DFT results

Compound  Space group  System  Functional  Calculated smallest direct gap [eV]  experiment
AlGa2O6Sc  R3  -1.5% biaxial strain in the (0001) plane  DFT (PBE)  4.533  -
BaO4Sn3  Cm  -  GW (G0W0@PBEsol)  1.245  -
ordered In0.5Al1.5O3  Pm  -  DFT-LDA  1.940  -
GaAl2N3  Immm  +0.8% uniaxial strain along [100]  DFT-LDA  2.680  GaAl2N3 (alloy, P63mc): band gap 4.87 eV (film, optical transmittance and reflectance)
AlGaIn2S6  P-6m2  -  DFT (PBEsol)  0.380  -
AlNbO4  Cmmm  +3% uniaxial strain along [001], other dimensions held  GW (G0W0@PBE)  3.121  -
HgSrTe2  R-3m  -  SCAN  0.789  -
double perovskite Ba2MgO6Te  -  on the lattice of MgPb2TeO6  hybrid DFT (HSE06)  3.923  -
Bi2O2Te  R3m  -  HSE06@PBE  0.708  -
InS  P6_3/mmc  on the lattice of InSe  r2SCAN+D3(BJ)  0.859  unstrained InS (orthorhombic, Pnnm): smallest direct gap 2.58 eV (single crystal, 10 K, optical absorption)
As2Ga5InP4  Cm  -  DFT (PBEsol)  0.766  -
wurtzite HgTe  -  started as Cmc21  B3LYP  0.503  HgTe (F-43m): band gap 0 eV (a semimetal, at an unstated temperature)